Computed values

| Formula | Symmetry | System | Method | Remark | Atomic volume [A^3/atom] | measured |
|---|---|---|---|---|---|---|
| BaPO3 | P21/c | -1.5% uniaxial strain along [100] | PET-OMAD-S (machine-learned potential) | - | 17.5 | - |
| BiSbSe3 | R3m, No. 160 | - | MACE-MPA-0 (machine-learned potential) | doubtful: it relaxed to a cell whose proportions differ from the given one's by over 8% | 26.8 | - |
| In3AlN4 | R3m | - | GFN1-xTB (tight binding) | - | 16.1 | - |
| Pb4SSe2Te | Pmm2 | -1.5% biaxial strain in the (001) plane | rev-vdW-DF2 | - | 29.5 | - |
| AsGaS2Te | Imm2, No. 44 | - | PET-MAD-S 1.6 (machine-learned potential) | doubtful: it relaxed to a cell whose proportions differ from the given one's by over 8% | 28.6 | - |
| ordered Cd0.25Zn0.75Se | P-43m, No. 215 | - | r2SCAN+D3(BJ) | - | 23.8 | - |
| CoNiTe2 | P-3m1 | - | SevenNet-l3i5 (machine-learned potential) | - | 18.0 | - |
| ordered W0.25Mo0.75N | P3m1, No. 156 | P3m1 ordered phase, 6% dissimilar pairs | PET-OMat-S (machine-learned potential) | - | 10.1 | - |
| Mg2TiSiO6 | R3, No. 146 | -2.4% axial strain in the [0001] direction | rigid-ion Morse (force field) | - | 9.7 | - |
| ScInAlN3 | P3m1, No. 156 | biaxially strained by -1% in the (0001) plane | WC | - | 10.6 | - |
| TaVN2 | P3m1, No. 156 | at 3 GPa | DFT-PBEsol | - | 11.5 | - |
| zinc-blende SiGe | F-43m | - | DFT-PBE | - | 22.1 | - |
| InAl5N5Sb | P3m1, No. 156 | biaxially strained by -2% in the (0001) plane | DFT-PBEsol | - | 13.2 | - |
| GeSi3C3Sn | Cm, No. 8 | - | PET-OMAD-S (machine-learned potential) | - | 13.9 | - |
| rock-salt titanium(IV) carbide | Fm-3m, No. 225 | - | rSCAN | - | 10.1 | volume 10.13 Å³/atom (diffraction) |
| SrCa3V2O9 | P-3m1, No. 164 | - | PBE+U | - | 14.1 | - |